Calculated properties

HSE06 run on corundum-type V₂O₃ (R3̄c) (remark: the magnetic order is undecided) finished: magnetic moment = 0.0 μ_B/atom
r²SCAN run on Y₂Si₃O₃N₄ (P4̄2₁m) finished: shear modulus μ = 102 GPa, tensile modulus = 255 GPa
revTPSS run on AlZn₄Ag₅ (P4/mmm) finished: formation enthalpy = -0.1 eV/atom
derived from G0W0@HSE06 run on Ge₃Se₄ (P2₁2₁2₁), start: HSE06 finished: Eg(G0W0) − Eg(HSE06) = 0.40 eV
r²SCAN run on Al₃Mn₂ (P4₁32) finished: calculated band gap = 0.0 eV; vs observed: Al3Mn2 (phase not stated): band gap = 0 eV (metallic, no gap)
r²SCAN run on InScS₃ (I4₁/amd), (001) slab finished: surface energy per unit area = 0.4 J/m2
the RPA on the bulk modulus (on r2SCAN's orbitals) run on Zn3MoN4 (Pmn21) finished: bulk modulus in the random-phase approximation = 154 GPa
r²SCAN run on NiTh₂C₂ (I4/mmm), (110) slab, spin-unpolarized finished: surface energy per unit area = 1.2 J/m2
r²SCAN run on GaFe₉ (P4/mmm) finished: largest atom-resolved magnetic moment = 2.85 μB, magnetisation μ0M = 2.30 T, magnitude of the spin polarization at the Fermi level = 48 %, energy advantage of parallel spin alignment over the best alternative arrangement = 9 meV per magnetic atom
r2SCAN+U run on Cu₂Y₂O₅ (Pna2₁) (remark: the magnetic order is undecided) finished: magnetic moment = 0.0 μ_B/atom
r²SCAN run on Sc4Se3S (Cmmm), (010) surface finished: surface energy per unit area = 0.6 J/m2
r²SCAN run on MnLiK₂H₆ (P3̄m1) finished: mean atomic volume = 13 Å³/atom
PBEsol run on AlTa₄C₃ (P6₃/mmc) finished: shear modulus μ = 159 GPa, tensile modulus = 394 GPa; vs observed: shear modulus = 132 GPa (β, 413 MAX phase), Young's modulus = 324 GPa
HSE06 run on ordered CuIn₀.₅Ga₀.₅S₂ (I4̄) finished: calculated minimum vertical gap between the valence and conduction bands = 1.72 eV
r²SCAN run on SrCaGe (F-43m) finished: mean atomic volume = 34 Å³/atom; vs observed: SrCaGe (Pnma): volume = 30.77 Å³/atom (diffraction)
r²SCAN run on In₂O₅P (P1̄) finished: magnetic moment = 0.0 μ_B/atom
r²SCAN run on GaNi₃ (Pm3̄m), (110) slab finished: E_vac − EF = 4.3 eV
a fit to the RPA's screening (on r2SCAN's bands) run on P2Cl4 (P-1) finished: inverse screening radius = 1.24 Å⁻¹
r²SCAN run on Ca2GdTaO6 (P21/c) finished: ρ = 6.43 g/cm³, energy above the lowest-energy combination of other phases = 15 meV atom⁻¹, cohesive energy of the solid = 6.73 eV/atom
r²SCAN run on Al₂NiHf₆ (Ama2), (120) slab, spin-unpolarized finished: surface energy per unit area = 2.1 J/m2
r²SCAN run on Mg₅Pr₄Ge₆ (Cmc2₁) (remark: 4f moments left out) finished: magnetic moment = 0.0 μ_B/atom
r²SCAN run on shandite-type In₂Ni₃S₂ finished: relative surplus of electronic states immediately below the Fermi energy over those immediately above = 9.2 %, DOS on the side of EF with fewer states = 0.39 per eV per atom
HSE06 run on Al₂AuCuS₄ (I4̄2m) finished: magnetic moment = 0.0 μ_B/atom
r²SCAN run on Fe5CoAl6 (P2/m) (remark: the magnetic order is undecided) finished: largest atom-resolved magnetic moment = 2.22 μB, magnetisation μ0M = 0.00 T, magnitude of the spin polarization at the Fermi level = 0.00 %, energy advantage of parallel spin alignment over the best alternative arrangement = -2 meV per magnetic atom
AFQMC on cohesion (against r2SCAN) run on BaLi₂Se₂ (P3̄m1) finished: AFQMC correction to E_coh = 0.04 eV/atom
a fit to the RPA's screening (on r2SCAN's bands) run on AlCdSbTe (R3m) finished: inverse screening radius = 1.12 Å⁻¹
r2SCAN+U run on V₄MgO₈ (Imm2) finished: shear modulus μ = 60 GPa, tensile modulus = 156 GPa
r²SCAN run on BaMg2Cu2 (C2/m) finished: magnetic moment = 0.0 μ_B/atom
r²SCAN run on MoBa₃N₄ (Pbca) finished: magnetic moment = 0.0 μ_B/atom
r2SCAN+rVV10 run on NaLi3(NH2)4 (I-4) finished: mean atomic volume = 9 Å³/atom
r²SCAN run on V₅Ba₅O₁₄ (P3̄m1) finished: largest atom-resolved magnetic moment = 1.66 μB, magnetisation μ0M = 0.03 T, energy advantage of parallel spin alignment over the best alternative arrangement = -4 meV per magnetic atom
r2SCAN+rVV10 run on SiSeS (P2₁/c) finished: mean atomic volume = 25 Å³/atom